Crystal; Space group; System; measured; Functional; Remark; Result
Sc₄HfN₄; R3̄m, #166; -; -; r2SCAN; -; "surface energy γ of the lowest-energy face in its most stable termination 1.61 J/m2; WF of the most easily formed facet in its most stable termination 4.52 eV"
B20 RuSi; -; start: r²SCAN; band gap = 0.26 eV (electrical transport); GW (G0W0@r2SCAN); -; theoretical VBM–CBM gap 0.44 eV
Ge4Se3S; Pmn21; Ga on Ge's site; -; the study of a defect (r2SCAN, against HSE06's band edges); -; defect formation energy for a midgap Fermi level, minimized over the allowed atomic chemical potentials 0.73 eV
Nd2CuIn3; P3m1; -; -; r2SCAN; -; average formation energy E_f for a vacancy set 1.51 eV
Ho5InTe4; I4/m; -; -; HSE06; 4f levels left out; theoretical VBM–CBM gap 0.00 eV
CuGePSe; R3m, #160; (0001) surface plane; -; the study of adsorption in HSE06 (starting from r2SCAN's structures); -; hybrid-DFT (HSE06) adsorption energy for *H -0.52 eV
Ca₂SiO₄; Fd3̄m, #227; -; -; HSE06; -; "n-type Fermi surface complexity factor Nv*K* from HSE06 1; minimum eigenvalue of the electron effective mass tensor at the HSE06 level 0.62 m_e; largest principal electron effective mass (HSE06) 0.62 m_e; smallest HSE06 direct gap between the first and second conduction bands near the band edge 2.78 eV; assured Fermi surface complexity factor for electrons from HSE06 1; assured DOS mass md* for electrons from HSE06 0.61 m_e"
ZnNiGeO4; Pnma; (100) surface; -; the study of adsorption in HSE06 (starting from r2SCAN's structures); -; OH adsorption energy (HSE06) 1.65 eV
UPt₂Ga; P6₃/mmc, #194; -; -; r2SCAN; -; "density ρ 15.18 g cm⁻³; energy relative to competing phases -28 meV atom⁻¹; cohesive energy per atom 5.81 eV atom⁻¹; electronic density of states at the Fermi level N(EF) 0.69 per eV per atom"
FeCo₇; Im3̄m, #229; -; -; r2SCAN; -; V/N 11.1 Å3/atom
Ti₇Nb₈FeC₁₆; P1̄, #2; -; -; r2SCAN; -; E_form -0.71 eV atom⁻¹
LiZr₄Se₈; R3̄m, #166; -; -; r2SCAN; -; bulk modulus B0 33 GPa
Rb₂SrV₄O₁₂; P4/nbm, #125; -; -; r2SCAN+U; -; "density ρ 3.23 g cm⁻³; energy relative to competing phases 3 meV atom⁻¹"
Tl₂ZnTe₂; Ibam, #72; -; -; HSE06; -; theoretical minimum vertical gap between the valence and conduction bands 1.39 eV
Sc₃SbTe₂; R3̄m, #166; -; -; PBEsol; -; "density ρ 5.76 g cm⁻³; energy relative to competing phases -1 meV atom⁻¹; electronic density of states at the Fermi level N(EF) 0.57 per eV per atom"
BiAs; R3m, #160; neutral vacancy on the Bi sublattice; -; r2SCAN+rVV10; -; vacancy-induced change in total magnetic moment 0.54 Bohr magnetons
K₃NbS₄; Pnma, #62; -; -; HSE06; -; theoretical minimum vertical gap between the valence and conduction bands 3.31 eV
InB3O6; P63mc; -; -; HSE06; -; theoretical minimum vertical gap between the valence and conduction bands 6.31 eV
NdIr2Ge2; P4/nmm; -; -; r2SCAN; -; "density ρ 12.25 g cm⁻³; energy relative to competing phases -62 meV atom⁻¹; electronic density of states at the Fermi level N(EF) 0.49 per eV per atom"
HgAsO₃; P3̄1m, #162; -; -; r2SCAN; -; electronic part of the relative permittivity at the r²SCAN level 4.19
Hg₃TeS₂; Cc, #9; -; -; HSE06; -; V/N 28.8 Å3/atom
Ni₂ZnSb; Fm3̄m, #225; (210) surface plane, treated as non-magnetic; -; r2SCAN; -; E_vac − EF 4.54 eV
TlAuTe3; C2/c; -; -; HSE06 with spin-orbit coupling; -; theoretical VBM–CBM gap 0.87 eV
Cu₂CdGeTe₂S₂; C2, #5; -; -; a search for surface states (r2SCAN); a narrow gap among heavy atoms, without spin-orbit coupling; theoretical Eg(surface, semilocal) 0.40 eV
Bi₁₀Mo₃O₂₄; C2, #5; -; -; r2SCAN; -; bulk modulus B0 62 GPa
Ag₂CdGeTe₃Se; Cm, #8; -; -; HSE06+D3; -; total magnetic moment per atom 0.00 μ_B/atom
wurtzite MgTe; -; -; band gap = 3.49 eV (β, wurtzite, direct); HSE06; -; theoretical minimum vertical gap between the valence and conduction bands 3.31 eV
Sr₃Ta₆Si₄O₂₆; P6̄2m, #189; (0001) surface plane; -; r2SCAN; -; ionisation energy 5.82 eV
YHf₃N₄; Cmmm, #65; -; -; r2SCAN; with spin-orbit coupling; energy relative to competing phases 41 meV atom⁻¹
LaZr₅N₄; C2/m, #12; (112̄) surface plane; -; r2SCAN; -; surface energy 1.36 J/m2
PbGeS2; Pmc21; (001) surface; -; r2SCAN+rVV10; may be polar; surface energy 0.49 J/m2
RbTb₂Ag₃Te₅; Cmcm, #63; -; volume = 30.29 Å³/atom (293 K, diffraction); r2SCAN+rVV10; -; V/N 30.2 Å3/atom